lanthanum yttrium oxide (LaYO3) (space group P3m1, trigonal), uniaxial strain ∥ [1-100]: +1.2% by LDA -> atomic volume 14.4 Å³ per atom
SbPbBiO6 (space group P312, trigonal) by mBJ -> conduction-band effective mass 0.56 m_e
fcc gold by r²SCAN -> single-crystal elastic constant C44 26.64 GPa, Voigt-Reuss-Hill Poisson ratio ν_VRH 0.442, longitudinal wave speed cL in a polycrystal 3.117 km/s, vt (polycrystal) 1.005 km/s, Debye temperature from elastic constants 131.0 K; vs experiment: C44 = 42 GPa (fcc, 298 K), Poisson's ratio = 0.42 (fcc, as drawn), longitudinal speed of sound = 3.37 km/s, transverse speed of sound = 1.2 km/s (approximate), Debye temperature = 165 K (fcc, 0 K, calorimetric)
ordered InP0.5As0.5 (space group P-4m2, tetragonal) by GGA-PBEsol -> lowest zone-center optical phonon frequency (negative if imaginary) 56.71 1/cm
Pm (space group Fm-3m) by GGA-PBE -> mean density of states in a window of roughly ±0.2 eV centred on EF 1.384 states/eV per atom, average vF 4.376 10⁵ m/s, arithmetic mean of the Voigt and Reuss shear moduli 22.01 GPa, E_Hill 55.08 GPa, single-crystal elastic constant C11 54.87 GPa, single-crystal elastic constant C12 27.94 GPa
TaTiSi4 (space group Amm2) by GGA-PBEsol -> formation energy from the elements -0.52 eV per atom
wurtzite lithium chloride, under biaxial strain of -2.4% in the (0001) plane by GGA-PBE (remark: without LO-TO splitting) -> maximum zone-center phonon frequency (no LO-TO splitting) 379 1/cm; vs experiment: LiCl (Fm-3m): highest zone-centre phonon = 201 cm⁻¹ (film, far-infrared transmission)
IrRhPt6 (space group P-6m2, hexagonal), under biaxial strain of -3.6% in the (0001) plane by r²SCAN -> mean density of states in a window of roughly ±0.2 eV centred on EF 1.391 states/eV per atom, strain energy 71.97 meV atom⁻¹, average in-plane normal stress (+ tensile, − compressive) -23.96 GPa
PtInAl (space group F-43m), +1.2% biaxial strain in the (001) plane by GGA-PBE -> mean density of states in a window of roughly ±0.2 eV centred on EF 0.394 states/eV per atom, average vF 10.63 10⁵ m/s, strain energy 2.263 meV atom⁻¹, average in-plane normal stress (+ tensile, − compressive) 1.456 GPa
cubic perovskite SrFeO3 (space group Pm-3m) by PBE+U -> net spin moment 0.85 μB per atom; vs experiment: saturation moment per atom = 0.7 μB (in a saturating field, 4 K, pulsed-field magnetization along [111])
CrMoO6, sheet by GGA-PBEsol -> conduction-band effective mass 0.94 m_e
PtNi2 (space group P2/m, monoclinic), under biaxial strain of +1.5% in the (001) plane by PET-OMat-S (machine-learned potential) -> atomic volume 12.8 Å³ per atom
ordered W0.5Mo0.5S2 (space group P-6m2, hexagonal), uniaxial strain ∥ [11-20]: +1.2% by GW (G0W0@PBE) -> calculated VBM–CBM gap 1.13 eV; vs experiment: unstrained W0.5Mo0.5S2 (alloy, P63/mmc): band gap = 1.4 eV (photoluminescence at ambient conditions)
ZrTa2 (space group I4/mmm, tetragonal), uniaxial strain ∥ [001]: -1.5% by GGA-PBE -> mean density of states in a window of roughly ±0.2 eV centred on EF 1.299 states/eV per atom, average vF 3.635 10⁵ m/s, strain energy 1.685 meV atom⁻¹, σ (uniaxial, tension positive) -2.019 GPa
MnTi2SnO6 (space group R3, rhombohedral) by GGA-PBEsol -> conduction-band effective mass 2.33 m_e
LuCoMnSi2 (space group I-4m2, tetragonal) by SevenNet-0 (machine-learned potential) -> formation energy from the elements -0.73 eV per atom
CdZn3Se4 (space group P-43m) by HSE06@PBE -> calculated VBM–CBM gap 2.03 eV; vs experiment: CdZn3Se4 (alloy, F-43m): band gap = 2.46 eV (film, 15 K, photoluminescence)
BaSc2ZrS4 (space group C2/m) by MACE-MPA-0 (machine-learned potential) -> arithmetic mean of the Voigt and Reuss shear moduli 34.45 GPa, E_Hill 86.40 GPa
Ca4ZrO6 (space group R-3c) by SevenNet-l3i5 (machine-learned potential) -> single-crystal elastic constant C44 42.88 GPa, Voigt-Reuss-Hill Poisson ratio ν_VRH 0.303, longitudinal wave speed cL in a polycrystal 6.093 km/s, vt (polycrystal) 3.236 km/s, Debye temperature from elastic constants 444.5 K
BiSe (space group Fm-3m) by GFN1-xTB (tight binding) -> atomic volume 26.2 Å³ per atom; vs experiment: volume = 26.87 Å³/atom (diffraction)
CdMnSeTe (space group R3m, rhombohedral), FM spin arrangement by GGA-PBEsol -> net spin moment 1.25 μB per atom
ordered Sn0.5Ge0.5O2 (space group Cmmm, orthorhombic), under uniaxial strain of +3% in the [001] direction, other dimensions fixed by PET-MAD-S 1.6 (machine-learned potential) -> strain energy 12.99 meV atom⁻¹, σ (uniaxial, tension positive) 12.48 GPa
Bi3SbTe6, nanosheet by GGA-PBEsol -> conduction-band effective mass 0.09 m_e
RbKCa2F6 (space group Fm-3m, cubic), uniaxial strain ∥ [001]: +2% by r²SCAN -> theoretical density 2.974 g cm⁻³, nearest-neighbor distance averaged over all atoms 2.409 angstrom, minimum first-shell distance around K 3.133 angstrom, distance from potassium to the furthest atom in its first coordination sphere 3.169 angstrom, mean transverse normal strain -0.267 %